Calculated properties

Task: estimate the PET-MAD-S 1.6 (machine-learned potential) result for Br4MgSr (P4/mmm) (remark: without LO-TO splitting).
Answer: highest optical phonon frequency at Γ 189 cm⁻¹

Task: estimate the r2SCAN result for CrPtTi2 (Fm-3m).
Answer: Poisson's ratio from the Hill-averaged bulk and shear moduli 0.325, longitudinal wave speed cL in a polycrystal 5.593 km s⁻¹, polycrystalline transverse sound velocity 2.849 km s⁻¹ and elastic Debye temperature θD 390.0 K

Q: What does CHGNet 0.3.0+D3(BJ) (machine-learned potential) give for ordered LiCl0.8Br0.2 (Immm) (+2.4% (010) biaxial strain, out-of-plane dimension fixed)?
A: The strain energy Es is 4.621 meV/atom and the mean in-plane stress (negative in compression) is 1.746 GPa.

Task: estimate the LDA result for a two-dimensional crystal of MoS2 (+1.6% in-plane uniaxial strain perpendicular to the shortest lattice vector, other dimensions fixed).
Answer: minimum optical phonon frequency ω_min at the Γ point (imaginary modes negative) 285.4 cm⁻¹

Q: What does r2SCAN give for ordered Ga0.5Al0.5P (P3m1) (remark: without LO-TO splitting)?
A: The highest optical phonon frequency at Γ is 441 cm⁻¹.

Task: estimate the PBE result for CaIn2Se4 (Aem2) (remark: doubtful: it includes the strain energy of another functional's geometry).
Answer: ΔHf -0.86 eV per atom

Q: What does GW (G0W0@PBE) give for ScGe2SbTe5 (P3m1)?
A: The calculated Eg is 0.56 eV.

Q: What does LAK give for FePd (R-3m) (-3% biaxial strain in the (0001) plane)?
A: The net magnetic moment μ is 1.64 μB/atom.
Experimentally, unstrained FePd (disordered fcc, Fm-3m) has a saturation moment per atom of 1.5 μB (298 K, atomically disordered).

Task: estimate the revPBE result for Hf3TiN4 (Pm-3m).
Answer: compression modulus 260 GPa

Task: estimate the PBEsol result for In4GaP3Sb2 (R3m) (-1.5% biaxial strain in the (11-20) plane).
Answer: strain energy Es 4.032 meV/atom and mean in-plane stress (negative in compression) -1.545 GPa

Q: What does PBE give for AlGaN4Sc2 (Pm)?
A: The ⟨dNN⟩ (Sc site, 4-fold coordination) is 2.087 Å.

Task: estimate the PBEsol result for Ba10Br4ClN5 (R-3m) (ε = +2.25% along [11-20], all other strain components zero).
Answer: mean nearest-neighbour distance 2.933 Å, shortest bond length from N to its first coordination sphere 2.775 Å and maximum first-shell bond length around nitrogen 2.827 Å

Q: What does PET-OMAD-S (machine-learned potential) give for HfO2 (P42/nmc) (+1.5% uniaxial strain along [001])?
A: The strain energy Es is 2.104 meV/atom and the uniaxial stress (+ tensile, − compressive) is 3.966 GPa.

Q: What does PBEsol give for BiN2Th2 (I4/mmm) (at 4 GPa) (remark: without LO-TO splitting)?
A: The highest optical phonon frequency at Γ is 565 cm⁻¹.

Task: estimate the PET-MAD-S 1.6+D3(BJ) (machine-learned potential) result for wurtzite GaP (P63mc).
Answer: minimum optical phonon frequency ω_min at the Γ point (imaginary modes negative) 81.01 cm⁻¹

Q: What does r2SCAN give for BaSr2Pb3O9 (P4/mmm)?
A: The ΔHf is -1.87 eV per atom.

Q: What does PET-OMAD-S (machine-learned potential) give for Sn3Si5 (P3m1)?
A: The volume per atom is 24.8 A^3/atom.

Q: What does LDA give for SnTe (Cmcm) (remark: doubtful)?
A: The density of states within about 0.2 eV of the Fermi energy is 0.030 states/eV per atom.

Q: What does optB88-vdW give for MoReS4 (Cm)?
A: The ΔHf is -0.78 eV per atom.

Task: estimate the PBEsol result for Hg4Zn4S3Te5 (P3m1) (+1.2% uniaxial strain along [1-100]).
Answer: lattice parameter along the a axis 4.291 Å, cell parameter along the c axis 28.19 Å, density 6.704 g/cc, mean nearest-neighbour distance 2.557 Å, shortest bond length from Hg to its first coordination sphere 2.516 Å and maximum first-shell bond length around mercury 2.803 Å

Q: What does B3LYP give for ordered GeS0.25Se0.75 (Pm)?
A: The calculated Eg is 1.86 eV.
As measured, GeS0.25Se0.75 (alloy, Pnma) has a band gap of 1.27 eV (nanostructure, diffuse reflectance).

Task: estimate the PET-OMAD-S (machine-learned potential) result for O6SeTe (P6/mmm).
Answer: minimum optical phonon frequency ω_min at the Γ point (imaginary modes negative) -201.8 cm⁻¹

Task: estimate the PBEsol result for LiMg2Mn3O8 (R3m) (at 15 GPa).
Answer: relative change in volume ΔV/V0 -7.809 %

Task: estimate the GFN1-xTB (tight binding) result for 24R-CSi.
Answer: effective mass of electrons 0.60 m0
As measured, CSi (alpha, wurtzite, P63mc) has an electron mass of 0.6 m_e (300 K).

Q: What does r2SCAN give for C2PdRb2 (P-3m1)?
A: The volume per atom is 26.5 A^3/atom.
In experiments on C2PdRb2 (P-3m1), the volume is 26.30 Å³/atom (diffraction).

Q: What does PET-MAD-S 1.6 (machine-learned potential) give for CGa2S (P3m1) (+3.6% (10-10) biaxial strain, out-of-plane dimension fixed) (remark: without LO-TO splitting)?
A: The highest optical phonon frequency at Γ is 609 cm⁻¹.

Task: estimate the PBEsol result for roquesite (CuInS2) ([110] axis strained uniaxially by -0.75%).
Answer: volume per atom 20.8 A^3/atom
In the lab, unstrained CuInS2 (I-42d) shows a volume of 21.20 Å³/atom (diffraction).

Q: What does HSE06 give for Mo3IrO8 (R-3)?
A: The maximum spin magnetic moment on a single atom is 1.105 μ_B.

Q: What does LDA give for BaO6PbTi2 (P4/mmm)?
A: The volume per atom is 12.0 A^3/atom.

Task: estimate the SevenNet-0 (machine-learned potential) result for CdMgS2 (R3m) (+0.5% biaxial strain in the (0001) plane).
Answer: volume per atom 24.7 A^3/atom

Q: What does r2SCAN give for GaN6Sc5 (Amm2) ((001) plane strained biaxially by -1.5%)?
A: The effective mass of electrons is 0.51 m0.

Task: estimate the PBE result for Au5Hg (P3m1).
Answer: density of states within about 0.4 eV of the Fermi energy 0.300 states/eV per atom